Formula, Symmetry, Case, Theory, Remark, Highest zone-center phonon frequency [cm⁻¹], expt.
Hf3RuCN3, Pm-3m, -, HSE06, without LO-TO splitting, 630, -
chalcopyrite ZnSnN2, I-42d, at 5 GPa, HSE06, without LO-TO splitting, 709, -
orthorhombic MoB, -, "+3.6% biaxial strain in the (100) plane, other dimensions held", HSE06, without LO-TO splitting, 597, -
Mg3Nd, Fm-3m, -, SevenNet-0 (machine-learned potential), without LO-TO splitting, 194, -
BaSrZn2Sn2, P-3m1, -, PBEsol, without LO-TO splitting, 184, -
A15 Cr3Pt, Pm-3n, at 1.5 GPa, PBEsol, without LO-TO splitting, 260, -
TiNb2MoN4, P3m1, -, PBEsol, without LO-TO splitting, 614, -
gupeiite (Fe3Si), -, -2.4% uniaxial strain along [001], PET-OMat-S (machine-learned potential), without LO-TO splitting, 343, -
Hg8S6TeSe, Pm, -, MACE-MPA-0 (machine-learned potential), without LO-TO splitting, 243, -
Ru3Pt2Ni, P4/mmm, +1.5% biaxial strain in the (100) plane, LDA, without LO-TO splitting, 239, -
YAlO2S, P4mm, -, r2SCAN, without LO-TO splitting, 636, -
KTlS, P3m1, -, PET-OMat-S (machine-learned potential), without LO-TO splitting, 198, -
MnNi3Ga2, P-3m1, +0.75% biaxial strain in the (0001) plane, PBEsol, without LO-TO splitting, 262, -
Lu2Al2GaN5, R-3m, -1.2% uniaxial strain along [1-100], PBEsol, without LO-TO splitting, 711, -
Zn2SnO4, Cmmm, -, PBEsol, without LO-TO splitting, 636, "Zn2SnO4 (inverse spinel, Fd-3m): highest zone-centre phonon = 667 cm⁻¹ (ceramic, 300 K, Raman spectroscopy)"
Ga3PSb2, I-4m2, at 1.5 GPa, r2SCAN, without LO-TO splitting, 331, -
HfPbO4, Cmmm, -, PBEsol, without LO-TO splitting, 706, -
HfGeO4, I41/a, -, PBEsol, without LO-TO splitting, 770, -
SrAl2O4, Pnma, at 10 GPa, r2SCAN, without LO-TO splitting, 807, -
NbGaF6, P312, -, PBEsol, without LO-TO splitting, 650, -
SnO, Pmn21, +1.5% shear strain between [100] and [010], r²SCAN+rVV10, without LO-TO splitting, 527, -
ZnAs, Pbca, at 12 GPa, r2SCAN, without LO-TO splitting, 293, -
In3Al3NP5, P3m1, +0.5% uniaxial strain along [1-100], CHGNet 0.3.0 (machine-learned potential), without LO-TO splitting, 345, -
AuAlS2, R-3m, -, PBEsol, without LO-TO splitting, 473, -